| Crystal | Symmetry | System | Method | Remark | Result | experiment |
|---|---|---|---|---|---|---|
| Au5Sn | R32 | - | PBEsol | - | volume 17.8 Å³ per atom | volume 17.88 Å³/atom (diffraction) |
| PtV₂ | Fmmm | - | MEAM (force field) | - | volume 14.2 Å³ per atom | - |
| rock-salt CdS | Fm-3m | Sc substituting for Cd, 1 in 16 | HSE06 | doubtful: it includes the strain energy of another functional's geometry | substitution energy E_sub -3.19 eV | - |
| Bi₂Au₆In₃Sb | Cm | - | SevenNet-l3i5 (machine-learned potential) | - | polycrystalline transverse sound velocity 0.878 km/s; Debye temperature from elastic constants 102.2 K | - |
| Al₂GaSc₃N₆ | Pm | - | DD-r²SCANH | - | calculated largest energy gap near the Fermi level 2.265 eV; calculated gap between the highest occupied and lowest unoccupied levels 2.265 eV | - |
| RuNiLaGe₂ | I-4m2 | - | HISS | - | calculated band gap 0.00 eV | - |
| Ru₂VNb | P4/mmm | - | MS-B86bl | - | density of states N(E) averaged over approximately EF ± 0.2 eV 0.825 states/eV per atom; mean Fermi velocity ⟨vF⟩ 3.878 10⁵ m/s | - |
| Zr₄Hf₂Sc(10-11) | R-3m | 8.2 Å film | r²SCAN | - | electron work function 3.70 eV | - |
| Hg₈S₆TeSe | Pm | - | r²SCAN | - | mass per unit volume 7.514 g/cm³; mean nearest-neighbour (NN) spacing 2.592 Å; length of lattice vector a 6.998 Å; unit cell dimension b 8.538 Å; c-axis lattice parameter 7.411 Å; ∠(a, c) of the conventional cell 90.08 ° | - |
| Hf₄C₃N(110) | P4/mmm | 6.9 Å film | rev-vdW-DF2 | - | electron work function 3.64 eV | - |
| TiZr₂Se₆ | P-31m | - | vdW-DF3-opt2 | - | density of states N(E) averaged over approximately EF ± 0.2 eV 0.169 states/eV per atom | - |
| YbCsI₃ | Pnma | - | r²SCAN | - | length of lattice vector a 8.734 Å; unit cell dimension b 12.31 Å; c-axis lattice parameter 8.527 Å; mass per unit volume 4.976 g/cm³; mean nearest-neighbour (NN) spacing 3.272 Å; separation of the closest pair of atoms 3.115 Å | - |
| CoFe₇ | P-6m2 | - | PBEsol | - | density of states N(E) averaged over approximately EF ± 0.2 eV 1.292 states/eV per atom; isotropic shear modulus μ (Hill approximation) 195.3 GPa; aggregate Young's modulus Y (VRH) 487.1 GPa; single-crystal elastic constant C11 592.8 GPa; single-crystal elastic constant C12 195.0 GPa; single-crystal elastic constant C13 164.2 GPa | - |
| Sn₂Cu₃Ni₆Sb(10-10) | P-3m1 | 3.6 Å film | r²SCAN+rVV10 | - | surface energy γ 1.84 J/m² | - |
| RuKO₃(010) | P2₁/c | 8.2 Å film | HSE06 | - | largest on-site spin moment 0.483 μ_B | - |
| TiSnS2Se2 | Imm2 | (110) surface, 10.2 Å film | r²SCAN | - | mean nearest-neighbour (NN) spacing 2.450 Å; z_max − z_min of the slab's atomic positions 8.575 Å; separation of the closest pair of atoms 2.273 Å | - |
| RhNb | P4/mmm | - | r²SCAN | - | length of lattice vector a 2.850 Å; c-axis lattice parameter 3.850 Å | a = 2.842, c = 3.809 Å (diffraction) |
| Ag4Al3 | R3m | - | LDA | doubtful | density of states N(E) averaged over approximately EF ± 0.4 eV 0.263 states/eV per atom | - |
| Zn₅Pd₂Ir(100) | I4/mmm | 3.9 Å film | HSE06 | - | electron work function 4.16 eV | - |
| RhPt5 | P4/mmm | - | PBEsol | - | density of states N(E) averaged over approximately EF ± 0.4 eV 1.509 states/eV per atom | - |
| CoRuMnV(110) | F-43m | 4.1 Å film | r²SCAN | doubtful | surface energy γ 2.39 J/m² | - |
| ZrNa₂Cl₆ | R-3 | 2D form, 4 layers | LDA | - | electron affinity (EA) 4.62 eV | - |
| Cd₃S₂Te(11-20) | P3m1 | 6.4 Å film | r²SCAN | - | surface energy γ 0.35 J/m² | - |
| BiCu₂Sc₂ | P4/mbm | neutral bismuth vacancy, 30-atom cell | vdW-DF-cx | - | density of states N(E) averaged over approximately EF ± 0.4 eV 0.667 states/eV per atom | - |